Compound & Space group & Case & Method & Remark & Result & experiment \\
\hline
Ga$_5$InP$_6$ & P$\bar{4}$m2 & neutral In antisite on the P site ($\mathrm{In_{P}}$) (site 1 of 3), simulation box of 24 atoms & PBEsol & doubtful & total magnetic moment per cell 0.329 Bohr magnetons; largest local magnetic moment (spin contribution) 0.060 Bohr magnetons & - \\
N$_4$UW & P4/mmm & - & r2SCAN & - & D(E) averaged from about 0.4 eV below to about 0.4 eV above E$_F$ 0.324 states/eV per atom & - \\
KCrS2O8 & P-3 & - & evGW0@r2SCAN & - & calculated widest gap in the density of states around E$_F$ 6.733 eV; calculated ε(lowest unoccupied) − ε(highest occupied) 6.733 eV & - \\
ordered In$_{0.5}$Al$_{0.5}$P$_{0.5}$Sb$_{0.5}$ & R3m & neutral vacancy on the P sublattice ($\mathrm{V_{P}}$) (next to 3 Al and 1 In), simulation box of 32 atoms & SOGGA & doubtful & total magnetic moment per cell 0.429 Bohr magnetons; largest local magnetic moment (spin contribution) 0.057 Bohr magnetons & - \\
Pb$_6$S$_2$Se$_3$Te & Pm & Ge incorporated on the Pb sublattice ($\mathrm{Ge_{Pb}}$) (site 5 of 6), 1 out of 12 & M06-SX & - & calculated widest gap in the density of states around E$_F$ 1.084 eV; calculated ε(lowest unoccupied) − ε(highest occupied) 1.084 eV & - \\
CaCo2P2 & P4/nmm & (100) surface, 3.8 Å film & LDA & - & D(E) averaged from about 0.2 eV below to about 0.2 eV above E$_F$ 0.915 states/eV per atom; spin polarisation near the Fermi level -28.46 %; largest local magnetic moment (spin contribution) 0.774 Bohr magnetons & - \\
CuNi & Pnma & (100) facet, 10.5 Å thick film & PBEsol & - & D(E) averaged from about 0.2 eV below to about 0.2 eV above E$_F$ 1.260 states/eV per atom; largest local magnetic moment (spin contribution) 0.535 Bohr magnetons & - \\
SmMnSi & P4/nmm & (100) surface, 3.9 Å film & PBEsol & - & calculated band gap E$_g$ 0.0 eV & - \\
CuPt$_3$Y$_2$ & P6$_3$/mmc & - & PBEsol & without LO-TO splitting & highest optical phonon frequency at Γ 257 cm⁻¹ & - \\
CMgScY$_2$ & P4/mmm & neutral vacancy on the Y sublattice ($\mathrm{V_{Y}}$), simulation box of 30 atoms & LDA & - & D(E) averaged from about 0.4 eV below to about 0.4 eV above E$_F$ 0.950 states/eV per atom & - \\
La$_2$MgMnO$_6$ & R$\bar{3}$ & (11$\bar{2}$0) facet, 11.0 Å thick film & r2SCAN+rVV10 & doubtful: it includes the strain energy of another functional's geometry & γ$_{surf}$ 1.6 J/m2 & - \\
Al$_{12}$Ru & Im$\bar{3}$ & neutral C interstitial ($\mathrm{C_{i}}$), 26-atom cell, Al-rich growth conditions & PBEsol & - & formation enthalpy 1.7 eV & - \\
Mn3Rh & - & (111) film, about 8 Å thick, with Ir for the outermost Mn & PBEsol+DMFT & - & long-time d-shell moment in the paramagnet (maximum over sites) 1.021 Bohr magnetons; maximum short-time (τ = 0) d-shell moment 2.294 Bohr magnetons; mass enhancement m*/m 1.682 & - \\
Ca3YHf2As6 & C2/m & (010) surface, 11.9 Å film & HSE06 & - & D(E) averaged from about 0.2 eV below to about 0.2 eV above E$_F$ 0.275 states/eV per atom & - \\
Nb4Ru5Ir & P-1 & - & r2SCAN & - & volume 15 Å3/atom & - \\
C$_5$Hf$_6$ & R$\bar{3}$m & neutral vacancy on the Hf sublattice ($\mathrm{V_{Hf}}$) (site 2 of 3), simulation box of 33 atoms & PBEsol & - & D(E) averaged from about 0.4 eV below to about 0.4 eV above E$_F$ 0.347 states/eV per atom & - \\
Ba2PrSbO6 & R-3 & - & PET-OMat-S+D3(BJ) (machine-learned potential) & - & volume 16 Å3/atom & - \\
nickel(II) telluride (NiTe) & R3m & Se incorporated on the Te sublattice ($\mathrm{Se_{Te}}$), 1 out of 15 & r2SCAN & - & substitution energy -0.1 eV & - \\
AgCsMgSe$_2$ & C2/m & neutral vacancy on the Ag sublattice ($\mathrm{V_{Ag}}$), supercell size: 30 atoms, reference: pure elements & PBEsol & - & formation enthalpy 1.2 eV & - \\
N$_2$SeZr$_2$ & P6$_3$/mmc & - & HSE06 & - & volume 15 Å3/atom & - \\
BaSi$_6$ & Cmcm & neutral B interstitial ($\mathrm{B_{i}}$), simulation box of 28 atoms & r2SCAN & - & maximum atomic displacement in the host lattice 0.251 Å & - \\
Ca$_3$FeO$_8$PtSr & Amm2 & - & PBEsol & - & D(E) averaged from about 0.4 eV below to about 0.4 eV above E$_F$ 0.274 states/eV per atom; spin polarisation near the Fermi level -34.85 %; largest local magnetic moment (spin contribution) 2.916 Bohr magnetons & - \\
MgRhRuZr & F$\bar{4}$3m & (110) facet, 6.7 Å thick film & HSE06 & - & D(E) averaged from about 0.2 eV below to about 0.2 eV above E$_F$ 0.468 states/eV per atom & - \\
As$_3$La$_8$PtTe$_4$ & R$\bar{3}$m & Se incorporated on the Te sublattice ($\mathrm{Se_{Te}}$) (site 1 of 2), 1 out of 8 & PET-OMAD-S (machine-learned potential) & - & substitution energy -0.6 eV & - \\
Ga$_3$Nb$_4$V & I4/mcm & - & PBEsol & - & ΔH$_f$ -0.4 eV per atom & - \\
As$_2$CuMg$_2$O$_8$ & P$\bar{1}$ & neutral vacancy on the O sublattice ($\mathrm{V_{O}}$) (site 1 of 4), simulation box of 26 atoms & r2SCAN & - & total magnetic moment per cell 2 Bohr magnetons; largest local magnetic moment (spin contribution) 0.694 Bohr magnetons & - \\
PtTaTe$_5$ & Cmcm & neutral H interstitial ($\mathrm{H_{i}}$), supercell size: 42 atoms, reference: pure elements & optB88-vdW & doubtful: it includes the strain energy of another functional's geometry & formation enthalpy 0.9 eV & - \\
Ag$_2$CoCuSn$_4$ & P2/m & neutral Co antisite on the Ag site ($\mathrm{Co_{Ag}}$) (next to 2 Co and 6 Sn), supercell size: 32 atoms, reference: pure elements & r2SCAN & - & formation enthalpy 0.3 eV & - \\
Cu$_2$P$_2$U & P$\bar{3}$m1 & (11$\bar{2}$0) facet, 3.8 Å thick film & LDA & - & D(E) averaged from about 0.2 eV below to about 0.2 eV above E$_F$ 1.600 states/eV per atom; spin polarisation near the Fermi level 95.94 %; largest local magnetic moment (spin contribution) 1.828 Bohr magnetons & - \\
CdSb$_2$Sr$_2$ & Cmc2$_1$ & - & HSE06 & - & calculated band gap E$_g$ 1.2 eV & - \\
full-Heusler Co$_2$GeMn & - & - & PBEsol & - & D(E) averaged from about 0.4 eV below to about 0.4 eV above E$_F$ 0.400 states/eV per atom; spin polarisation near the Fermi level 62.66 %; largest local magnetic moment (spin contribution) 2.987 Bohr magnetons & ordered moment 3.25 μB (for Mn, XMCD) \\
kyanite (Al$_2$O$_5$Si) & - & Ru incorporated on the Al sublattice ($\mathrm{Ru_{Al}}$) (site 1 of 4), 1 out of 8 & HSE06 & - & calculated widest gap in the density of states around E$_F$ 2.558 eV; calculated ε(lowest unoccupied) − ε(highest occupied) 2.558 eV; total magnetic moment per cell 1 Bohr magnetons; largest local magnetic moment (spin contribution) 0.713 Bohr magnetons & undoped Al2O5Si (kyanite, P-1): band gap 9.4 eV (300 K, normal-incidence specular reflectance) \\